Simulation summary

Pd6Cu5Ge (space group Immm) by DFT (r2SCAN) => mean atomic volume 13 Å3/atom
silicon pyrophosphate (space group P6_3/m) by DFT (r2SCAN) => mean atomic volume 12 Å3/atom [observed: SiP2O7 (P21/c): volume = 10.88 Å³/atom (diffraction)]
GeSb2Se4 (space group R3m) by r2SCAN+rVV10 => mean atomic volume 26 Å3/atom
C26H32N2O2 (space group P1) by r2SCAN+rVV10 => mean atomic volume 9 Å3/atom
Cr2Pd3Pt3 (space group Pmmm) by DFT (r2SCAN) => mean atomic volume 15 Å3/atom
MgPd3Sn3 (space group R-3) by DFT (r2SCAN) => mean atomic volume 21 Å3/atom
La5Cu6 (space group Cmmm) by DFT (r2SCAN) => mean atomic volume 24 Å3/atom
Li3TeSe3Cl (space group R3m) by r2SCAN+rVV10 => mean atomic volume 25 Å3/atom
CrSi4P4 (space group P1) by DFT (r2SCAN) => mean atomic volume 17 Å3/atom
Ta6Nb5Au (space group Immm) by DFT (r2SCAN) => mean atomic volume 18 Å3/atom
CaAl2O(BO3)2 (space group R-3c) by DFT (r2SCAN) => mean atomic volume 13 Å3/atom
C18H22N8O2S2 (space group P-1) by r2SCAN+rVV10 => mean atomic volume 9 Å3/atom
FeN2Se2 (space group C2/m) by r2SCAN+rVV10 => mean atomic volume 20 Å3/atom
Mg3Au3Al2 (space group P63/mcm) by DFT (r2SCAN) => mean atomic volume 18 Å3/atom
MgHfWO6 (space group P4_2nm) by DFT (r2SCAN) => mean atomic volume 12 Å3/atom
ScMgPd14 (space group P4/mmm) by DFT (r2SCAN) => mean atomic volume 15 Å3/atom
Mn5O8 (space group R-3m) by r2SCAN+U => mean atomic volume 12 Å3/atom [observed: Mn5O8 (C2/m): volume = 10.42 Å³/atom (diffraction)]
AcNF (space group C2/m) by DFT (r2SCAN) => mean atomic volume 17 Å3/atom
C16H12FNO5S (space group P-1) by r2SCAN+rVV10 => mean atomic volume 10 Å3/atom
La3BeScS7 (space group P63) by DFT (r2SCAN) => mean atomic volume 23 Å3/atom
La2Pd5 (space group Cccm) by DFT (r2SCAN) => mean atomic volume 20 Å3/atom
Er5Si4 (space group Pnma) by DFT (r2SCAN) => mean atomic volume 22 Å3/atom [observed: volume = 22.07 Å³/atom (diffraction)]
Sr2MnGeSe5 (space group Cmc2_1) by r2SCAN+rVV10 => mean atomic volume 26 Å3/atom
HfTa4Ir5 (space group P4/mmm) by DFT (r2SCAN) => mean atomic volume 16 Å3/atom
Rh3Bi2Te2 (space group P2_1/c) by DFT (r2SCAN) => mean atomic volume 23 Å3/atom
Cs3PaS8 (space group I-42m) by r2SCAN+rVV10 => mean atomic volume 32 Å3/atom
InAlP2S8 (space group P222) by r2SCAN+rVV10 => mean atomic volume 27 Å3/atom
Sr2NiPdGa4 (space group Amm2) by DFT (r2SCAN) => mean atomic volume 21 Å3/atom
Cs2AuI6Br (space group I4/mmm) by r2SCAN+rVV10 => mean atomic volume 43 Å3/atom
NpMoO4 (space group Cmmm) by r2SCAN+U => mean atomic volume 13 Å3/atom
ScRu2Sn (space group P4/mmm) by DFT (r2SCAN) => mean atomic volume 16 Å3/atom
RbSrScF6 (space group Imma) by DFT (r2SCAN) => mean atomic volume 18 Å3/atom